DFT results

| Crystal | Symmetry | Case | Theory | Remark | Electron work function [eV] | lab value |
|---|---|---|---|---|---|---|
| ZrSi2 | - | (001) film, about 9 Å thick, with Hf for the outermost Zr | DFT (PBEsol) | - | 4.43 | - |
| RuNiAl2 | No. 123 | (110) surface, 8.4 Å film | DFT-LDA | - | 5.08 | - |
| CrPtTe2 | No. 164 | (11-20) surface, 4.2 Å film | DFT-LDA | - | 4.65 | - |
| YB2C2 | No. 127 | (101) surface, 7.3 Å film | DFT (PBEsol) | - | 3.48 | - |
| FeB-type TiSi | - | (001) surface, 7.4 Å film | WC | - | 3.82 | - |
| NiP2SnSe6 | No. 5 | 2D sheet, 2 layers | DFT (PBEsol) | - | 4.88 | - |
| Ge2SiC | No. 8 | (010) surface, 4.7 Å film | DFT (PBEsol) | - | 4.67 | - |
| TaSn2S3Se3 | Cm | sheet, 1 layer | optB86b-vdW | doubtful | 5.52 | - |
| MoTe2 | No. 11 | 2D sheet, 1 layer | PBE+D3(BJ) | - | 4.42 | MoTe2 (1T' (monoclinic), P21/m): work function 4.5 eV (film, UPS) |
| fluorite-type Al2Cu | Fm-3m | (111) surface, 13.2 Å film | DFT (PBEsol) | - | 4.24 | - |
| Ta2WSi6 | No. 21 | (001) surface, 19.6 Å film | DFT (PBEsol) | - | 4.11 | - |
| ZrSiC2 | No. 156 | (11-20) surface, 8.3 Å film | DFT (PBEsol) | - | 3.99 | - |
| TiCo | No. 221 | (110) surface, 8.3 Å film | r2SCAN meta-GGA | doubtful | 4.13 | - |
| WP | No. 187 | (11-20) surface, 9.6 Å film | PW91 | - | 4.76 | - |
| NiAs-type NiSb | - | (10-10) surface, 10.2 Å film | r2SCAN meta-GGA | - | 4.59 | - |
| NbP | No. 109 | (110) surface, 5.9 Å film | DFT (PBE) | - | 3.83 | - |
| L10 TiAl | - | (110) surface, 10.0 Å film | DFT (PBE) | - | 4.04 | - |
| MoSiC2 | No. 186 | (11-20) surface, 6.2 Å film | DFT (PBE) | - | 4.70 | - |
| ordered Sn0.5Ge0.5TeSe | - | 2D sheet | MS2 | - | 5.17 | - |
| Ta2Co | No. 140 | (101) surface, 5.8 Å film | revPBE | - | 3.65 | - |
| TiGeSi | C2/c | (001) surface, 8.6 Å film | r2SCAN+rVV10 | - | 3.94 | - |
| Ru2CoNi | Pmmm | (110) surface, 8.4 Å film | DFT (PBEsol) | - | 5.22 | - |
| orthorhombic NiGe | No. 62 | (001) surface, 5.7 Å film | optB88-vdW | - | 4.57 | - |
| NbMo | - | film, in (100) orientation,, about 8 Å thick, with W for the outermost Mo | RPBE | - | 3.67 | - |